According to DFT (PBE), In9Fe2Rb in Cmmm has a maximum local spin moment of 1.690 μ_B.
According to PBEsol0, NdOCl in Cmme has a maximum local spin moment of 2.838 μ_B.
At the DFT (PBE) level, Ru2LaNaO6 in I-42m (+1.6% biaxial strain parallel to (001)) shows a maximum local spin moment of 1.033 μ_B, a strain energy of 5.138 meV per atom and a mean in-plane stress σ∥ (positive = tensile) of 4.305 GPa.
According to r2SCAN meta-GGA, rhombohedral bismuth iron oxide has a maximum local spin moment of 3.973 μ_B. As measured, BiFeO3 (R3c) has an ordered moment of 3.8 μB (for Fe, approximate).
According to PBE+U, Sr2LaCr3O8 in P4/mmm has a maximum local spin moment of 2.840 μ_B.
At the DFT (PBEsol) level, Heusler SnFeCo2 shows a maximum local spin moment of 2.920 μ_B.
At the PBE+D3(BJ) level, Bi2MnTe4 in R-3m (+4.5% strain along the [11-20] axis, no transverse cell relaxation) (remark: not the ground state) shows a maximum local spin moment of 4.276 μ_B, a strain energy of 12.74 meV per atom and an applied uniaxial stress (σ > 0 for tension) of 2.812 GPa. In the lab, unstrained Bi2MnTe4 (R-3m) shows an ordered moment of 4.04 μB (for Mn, 10 K, neutron powder diffraction).
At the r2SCAN meta-GGA level, MnLiKO3 in Cmcm shows a maximum local spin moment of 2.690 μ_B.